{"compound": "Zr2N2O", "space_group": "I4/mmm", "system": "+1.6% biaxial strain in the (001) plane", "method": "LAK", "calculated band gap [eV]": 2.04}
{"compound": "In2GaAs2Bi", "space_group": "Cm", "method": "HSE", "density of states within about 0.2 eV of the Fermi level [states/eV per atom]": 0.015}
{"compound": "cesium rubidium lithium telluride (CsRbLi2Te2)", "space_group": "P4mm", "method": "OFR2", "calculated band gap [eV]": 2.60}
{"compound": "Cd3GeI8", "space_group": "R-3m", "system": "+1% biaxial strain in the (0001) plane, other dimensions held", "method": "HSE", "calculated smallest direct gap [eV]": 3.172}
{"compound": "francium molybdenum copper iodide (Fr2MoCuI6)", "space_group": "Fm-3m", "system": "at 0.5 GPa", "method": "HSE", "remark": "not the ground state", "calculated band gap [eV]": 1.43}
{"compound": "MgCdSi2P4", "space_group": "I-4", "method": "LDA", "calculated smallest direct gap [eV]": 1.317}
{"compound": "wulfenite (PbMoO4)", "measured": "highest zone-centre phonon = 876 cm⁻¹ (tetragonal wulfenite, powder, Raman spectroscopy)", "method": "r²SCAN", "remark": "without LO-TO splitting", "highest zone-center phonon frequency [cm-1]": 884}
{"compound": "SnGeSeTe", "space_group": "P4mm", "system": "at 3 GPa", "method": "GGA-PBEsol", "lattice constant a [Å]": 4.121, "lattice constant c [Å]": 6.009, "density [g/cm³]": 6.476, "mean distance to the nearest neighbour [Å]": 2.749, "shortest distance from Ge to its first shell of neighbours [Å]": 2.575, "longest distance from Ge to its first shell of neighbours [Å]": 2.575}
{"compound": "CdSO4", "space_group": "Pmn21", "system": "on the lattice of MgSO4", "method": "r²SCAN", "calculated band gap [eV]": 4.70}
{"compound": "L10 VPt", "measured": "volume = 14.08 Å³/atom (diffraction)", "method": "HSE", "volume [Å³/atom]": 13.8}
{"compound": "ordered Li3Sb0.25As0.75", "space_group": "Pm-3m", "method": "GGA-PBEsol", "hole mass (harmonic mean over directions) [m_e]": 0.321, "shear modulus (Hill average) [GPa]": 32.62, "Young's modulus (Hill average) [GPa]": 76.40, "highest zone-centre vibration of the computed cell [cm⁻¹]": 455.0, "energy of mixing from Li3Sb and Li3As in the Fm-3m structure [meV/atom]": 8.840, "Poisson's ratio (Hill average)": 0.171}
{"compound": "Zn6Te5O", "space_group": "P31m", "method": "r²SCAN", "volume [Å³/atom]": 24.9}
{"compound": "magnesium cadmium mercury selenide (MgCdHg2Se4)", "space_group": "I-42m", "method": "HSE", "volume [Å³/atom]": 28.5}
{"compound": "intermetallic V7Cr", "space_group": "P-4m2", "method": "LDA (VWN)", "remark": "doubtful: it includes the strain energy of another functional's geometry", "energy of mixing from Cr and V in the Pm-3n structure [meV/atom]": 0.960}
{"compound": "NbCu3", "space_group": "P4/mmm", "method": "GGA-PBEsol", "remark": "doubtful", "resistivity from phonons at 300 K (along c) [μΩ cm]": 30.30}
{"compound": "intermetallic Mg2CoSn", "space_group": "P63/mmc", "system": "-2% uniaxial strain along [11-20]", "method": "r²SCAN", "volume [Å³/atom]": 17.9}
{"compound": "Na2LaScSeS3", "space_group": "Pm", "system": "+2% biaxial strain in the (010) plane", "method": "r2SCAN+rVV10", "volume [Å³/atom]": 23.9}
{"compound": "indium gallium fluoride (In2GaF5)", "space_group": "I4mm", "system": "-1% uniaxial strain along [110]", "method": "rVV10", "remark": "without LO-TO splitting", "highest zone-center phonon frequency [cm-1]": 555}
{"compound": "tin silicide (SnSi2)", "space_group": "I-4m2", "method": "mBJ", "calculated band gap [eV]": 0.85}
{"compound": "cobalt hafnium silicide (Co2HfSi2)", "space_group": "I4/mmm", "system": "+1.2% shear strain between [100] and [001]", "method": "MACE-MPA-0 (machine-learned potential)", "lowest optical phonon at the zone centre (negative if imaginary) [cm⁻¹]": 100.7}
{"compound": "Mg3HgS3Te", "space_group": "Pmm2", "method": "r²SCAN", "mean electron effective mass [m_e]": 0.22}
{"compound": "ordered ZnSe0.25Te0.75", "space_group": "P4/mmm", "method": "GGA-PBEsol", "lowest optical phonon at the zone centre (negative if imaginary) [cm⁻¹]": -61.31}
{"compound": "intermetallic Ca10CuAg", "space_group": "I4/mmm", "system": "+2.4% biaxial strain in the (110) plane", "method": "PET-OMat-S (machine-learned potential)", "lowest optical phonon at the zone centre (negative if imaginary) [cm⁻¹]": 41.92}
{"compound": "Sr6Se3TeS2", "space_group": "C2/m", "method": "HSE", "calculated band gap [eV]": 2.96}
{"compound": "AgNaSn2Cl6", "space_group": "R3", "method": "r²SCAN", "volume [Å³/atom]": 29.5}
{"compound": "Rb2TeSOF4", "space_group": "Cm", "method": "r²SCAN", "mean distance from O to its nearest neighbour [Å]": 1.800, "mean distance from S to its nearest neighbour [Å]": 2.276}
{"compound": "intermetallic SrNiCu2", "space_group": "R3m", "method": "LAK", "remark": "doubtful: it includes the strain energy of another functional's geometry", "formation energy [eV/atom]": 0.01}
{"compound": "ordered CdAs1.25P0.75", "space_group": "P2", "method": "r²SCAN", "mean distance from As to its 4 nearest neighbours [Å]": 2.552, "mean distance from P to its 4 nearest neighbours [Å]": 2.478}
{"compound": "indium gallium aluminum antimonide (In2GaAl3Sb6)", "space_group": "P-4m2", "method": "r²SCAN", "remark": "without LO-TO splitting", "highest zone-center phonon frequency [cm-1]": 325}
{"compound": "LiCaSeCl", "space_group": "R3m", "method": "GGA-PBEsol", "lowest optical phonon at the zone centre (negative if imaginary) [cm⁻¹]": 47.15, "mean electronic relative permittivity": 3.249, "long-wavelength refractive index (mean over directions)": 1.803, "birefringence (extraordinary less ordinary index)": -0.090}
{"compound": "InGa4P2Sb3", "space_group": "R3m", "method": "GGA-PBEsol", "lowest optical phonon at the zone centre (negative if imaginary) [cm⁻¹]": 32.86}
{"compound": "barium vanadium oxide (Ba3V2O8)", "space_group": "R-3m", "system": "at 12 GPa", "measured": "Ba3V2O8 (R-3m) at ambient pressure: volume = 15.70 Å³/atom (diffraction)", "method": "MACE-MPA-0 (machine-learned potential)", "volume [Å³/atom]": 14.6}